compound; symmetry; case; method; remark; computed Eg [eV]; experiment
orthorhombic In3Ga3As2Sb4; Pmm2; -; TPSS; -; 0.00; -
tetragonal GePb3; I-42d; -; DFT-HSE06; -; 0.00; -
Ta2W2Ir; I4/mmm; -; LDA (VWN); -; 0.00; -
rhombohedral ordered Ge0.7Si0.3; R3m; +0.8% biaxial strain in the (11-20) plane; HSEsol; -; 0.86; -
hexagonal Mo2ZnC; P-6m2; -; DFT-r2SCAN; -; 0.00; -
tetragonal AgPtNiZn; I-4m2; on the lattice of MgPtNiZn; DFT-PBEsol; -; 0.00; -
cubic BaPt4In; F-43m; -; r2SCAN+SOC; -; 0.00; -
trigonal SnGeSi; P3m1; -; MS2; doubtful: so small a gap may close between the k-points; 0.04; -
cubic antiperovskite Mg3NSb; -; on the lattice of Mg3NBi; vdW-DF-cx; -; 0.84; Mg3NSb (Pm-3m): smallest direct gap 1.3 eV (film, 295 K, optical absorption onset)
rhombohedral MgHgIrCu3; R3m; -; DFT-HSE06; -; 0.00; -
HfZrO4; Pc; -0.5% biaxial strain in the (001) plane; DFT-HSE06; -; 5.62; -
rhombohedral In5AlN6; R3; -; DFT-HSE06; -; 1.30; -
trigonal Pd2AuGaSn; P3m1; -; DFT-HSE06; -; 0.00; -
SnSi7C2Ge6; Imm2; -; GFN1-xTB (tight binding); -; 0.00; -
tetragonal Ga3P2Sb; I-4m2; at 1.5 GPa; DFT-r2SCAN; -; 0.85; Ga3P2Sb (alloy, F-43m): band gap 1.65 eV (film)
triclinic ordered WS0.5Se1.5; P-1; -; DFT-HSE06; -; 0.00; -